Simulation summary

Compound, Symmetry, System, measured, Method, Remark, Result
β-Si₃N₄, "P6₃/m, no. 176", -, Si3N4 (amorphous): band gap = 5.0 eV (stoichiometric), DFT-HSE06, -, calculated largest spacing between adjacent energy levels near the Fermi level 5.785 eV; calculated highest occupied to lowest unoccupied eigenvalue gap 5.785 eV
Co₃PtPd₂, -, "film with its surfaces parallel to the (100) planes, about 11 Å thick (on the ordered crystal's own axes)", -, DFT-PBEsol, -, D(E) averaged from about 0.2 eV below to about 0.2 eV above EF 1.150 states/eV per atom; DOS spin polarization near EF -69.88 %; largest local magnetic moment (spin contribution) 1.995 μB
palmierite-type Ba₃Nb₂O₈, "R-3m, no. 166", "Sb on the Nb site (Sb_Nb), 1 in 4", -, DFT-HSE06, doubtful: it includes the strain energy of another functional's geometry, substitution energy 5.44 eV
cubic TiCr₂, "Fd-3m, no. 227", "Co on the Ti site (Co_Ti), 1 in 8", -, r²SCAN+rVV10, -, substitution energy 1.71 eV
monoclinic H₂V₂O₅, "C2/m, no. 12", "(100) facet, 17.9 Å film", "H2V2O5 (C2/m): optical gap = 1.2 eV (nanostructure, absorption onset from reflectance)", DFT-r2SCAN, -, calculated band gap 0.00 eV
tetragonal YMn₂B₂, "I4/mmm, no. 139", "Ga on the B site (Ga_B), 1 in 10", -, DFT-r2SCAN, -, a 3.639 angstrom; unit cell dimension c 10.04 angstrom; average distance from the impurity site to the 4 nearest atoms 2.390 angstrom; relative change in volume per atom 3.566 %
zircon-type HfSiO₄, -, "Au on the Hf site (Au_Hf), 1 in 8", undoped HfSiO4 (amorphous): band gap = 6.0 eV, DFT-HSE06, -, calculated largest spacing between adjacent energy levels near the Fermi level 4.276 eV; calculated highest occupied to lowest unoccupied eigenvalue gap 0.882 eV; net magnetic moment of the simulation cell (spin only) 1 μB; largest local magnetic moment (spin contribution) 0.366 μB
monoclinic CuGe₂P₃, "Cc, no. 9", "(010) facet, 17.0 Å film", -, GAM, doubtful: it includes the strain energy of another functional's geometry, surface energy per unit area 0.68 J/m²
tetragonal V₄N₃, "I4/mmm, no. 139", -, -, DFT-HSE06, doubtful: it includes the strain energy of another functional's geometry, ΔEf -1.08 eV atom⁻¹
hexagonal Mg₂FeGa₃, "P6₃/mmc, no. 194", -, -, DFT (LDA), doubtful: it includes the strain energy of another functional's geometry, ΔEf -0.16 eV atom⁻¹
rhombohedral Ta₂RuNiSi₂, "R3m, no. 160", "(11-20) facet, 4.1 Å film", -, HISS, doubtful: it includes the strain energy of another functional's geometry, surface energy per unit area 2.64 J/m²
tetragonal Nb₈In, "I4/mmm, no. 139", "(100) facet, 14.7 Å film", -, DFT-r2SCAN, -, electron work function 3.86 eV